DFT results

Mg$_3$Mn$_3$Se$_4$Te$_2$ (No. 156)
functional: HSE12
remark: not the ground state
largest spin moment on one atom: 4.577 μB

ordered AlP$_{0.5}$As$_{0.5}$ (No. 156), (0001)-plane biaxial strain: -2.4%
functional: DFT-r2SCAN
lattice constant a: 3.838 Å
lattice constant c: 6.539 Å
density: 3.183 g/cm³
mean distance to the nearest neighbour: 2.370 Å
shortest distance from P to its first shell of neighbours: 2.356 Å
longest distance from P to its first shell of neighbours: 2.372 Å

Ga$_2$SnTe$_4$ (No. 12)
functional: DFT-HSE06
theoretical band gap: 0.0 eV

YPdP (No. 194), (0001)-plane biaxial strain: +2%
functional: DFT-HSE06
lowest optical phonon at the zone centre (negative if imaginary): -41.99 cm⁻¹

Hf$_2$W$_2$CN$_2$ (No. 44)
functional: MACE-MPA-0 (machine-learned potential)
lowest optical phonon at the zone centre (negative if imaginary): 70.85 cm⁻¹

In$_3$GaAsSb$_3$ (No. 6)
functional: PET-OMat-S (machine-learned potential)
volume: 33 Å³ per atom

Cs$_3$RbAs$_4$H$_4$ (No. 1), P = 2 GPa
functional: DFT-PBEsol
lowest optical phonon at the zone centre (negative if imaginary): 42.99 cm⁻¹

TiTaGaC (No. 164), (0001)-plane biaxial strain: -3%
functional: DFT-HSE06
remark: without LO-TO splitting
highest zone-center phonon: 741 cm⁻¹

L12 Pd$_3$Sn (No. 221), (111)-plane biaxial strain: +0.75%
functional: SG4
lowest optical phonon at the zone centre (negative if imaginary): 113.6 cm⁻¹

Rb$_3$K$_3$Hg$_3$Te$_2$Se (No. 44)
functional: DFT-PBEsol
remark: doubtful
electron effective mass: 0.44 electron masses

Nb$_2$S$_5$ (No. 43)
functional: DFT-PBEsol
remark: doubtful
density: 2.945 g/cm³

rock-salt HfN (No. 225), ε_[111] = +0.8%, uniaxial
functional: vdW-DF3-opt1
volume: 11 Å³ per atom
experimental value: unstrained HfN (Fm-3m): volume 11.53 Å³/atom (diffraction)

YSc$_2$InN$_4$ (No. 139)
functional: DFT (LDA)
theoretical band gap: 0.6 eV

Rb$_2$KInIBr$_3$ (No. 6)
functional: DFT-r2SCAN
electron effective mass: 0.61 electron masses

MgYIr$_2$Ga$_2$ (No. 164), (0001)-plane biaxial strain: -1%
functional: DFT-r2SCAN
volume: 17 Å³ per atom

TiNbZn$_2$ (No. 123)
functional: DFT-PBEsol
density of states within about 0.2 eV of the Fermi level: 0.674 states/eV per atom
mean Fermi velocity: 3.826 10⁵ m/s
shear modulus (Hill average): 62.55 GPa
Young's modulus (Hill average): 163.7 GPa
elastic constant C11: 202.8 GPa
elastic constant C12: 106.6 GPa

ordered In$_{0.5}$Al$_{0.5}$Sb (No. 59)
functional: BEEF-vdW
formation energy: 0.1 eV per atom

MgCd$_2$Zn$_3$Se$_6$ (No. 8)
functional: r2SCAN+D3(BJ)-ATM
volume: 25 Å³ per atom

BaWF$_6$ (No. 166)
functional: optB88-vdW
remark: doubtful: it relaxed to a cell whose proportions differ from the given one's by over 8%
theoretical band gap: 0.0 eV

D03 Ta$_3$W (No. 225)
functional: DFT (LDA)
density of states within about 0.2 eV of the Fermi level: 0.986 states/eV per atom
mean Fermi velocity: 6.613 10⁵ m/s

In₄AlBi₃Sb₂ (#5)
functional: SCAN+rVV10
remark: doubtful: it includes the strain energy of another functional's geometry
formation energy: -0.1 eV per atom

Ag2Cu2TiS4 (I-42m)
functional: GW (G0W0@r2SCAN)
theoretical smallest direct gap: 2.208 eV

tetradymite Bi$_2$Te$_2$S, ε_[11-20] = -1%, uniaxial
functional: TM
theoretical smallest direct gap: 0.471 eV
experimental value: unstrained Bi2Te2S (R-3m): band gap 0.22 eV (polycrystal, from the Seebeck coefficient against temperature)

AuCu (No. 59)
functional: DFT-r2SCAN
remark: doubtful: two programs disagree under PBEsol
lattice constant b: 3.454 Å